Simulation summary

| formula | space group | system | functional | cell volume per atom [Å³ per atom] | experiment |
|---|---|---|---|---|---|
| PI3 | P63 | - | r2SCAN+D3(BJ) | 40.3 | - |
| VTa3N4O4 | Cm | -1.5% [010] uniaxial strain | RPBE | 13.4 | - |
| EuSrNb4O12 | Amm2 | - | PBE+U | 14.4 | - |
| cadmium zinc nitride Cd2ZnN2 | I4/mmm | - | PET-OMAD-S (machine-learned potential) | 14.4 | - |
| lithium scandium fluoride LiScF4 | R-3m | under an applied pressure of 2.5 GPa | DFT (PBE) | 11.0 | - |
| Pt3Zn3Ga2 | Pmm2 | - | DFT (PBEsol) | 14.5 | - |
| Ti-Nb-Co-Ni compound Ti2Nb2Co5Ni | P4/mmm | -1.5% [110] uniaxial strain | DFT (PBE) | 13.2 | - |
| EuGe2-type BaSi2 | - | (0001) biaxial strain, ε = -3% | PET-MAD-S 1.6 (machine-learned potential) | 24.5 | unstrained BaSi2 (P-3m1): volume 25.20 Å³/atom (diffraction) |
| PbSn | R-3m | -3% biaxial strain in the (10-10) plane | DFT (PBEsol) | 28.0 | - |
| cristobalite-type GeO2 | P41212 | (001) biaxial strain, ε = -1% | MACE-MPA-0 (machine-learned potential) | 15.8 | unstrained GeO2 (P42/mnm): volume 9.21 Å³/atom (diffraction) |
| ZrSe2 | P42/nmc | - | DFT (PBEsol) | 23.2 | - |
| SbGaSe2Te | Cm | (100) biaxial strain, ε = -1% | PBE+D3(BJ) | 25.3 | - |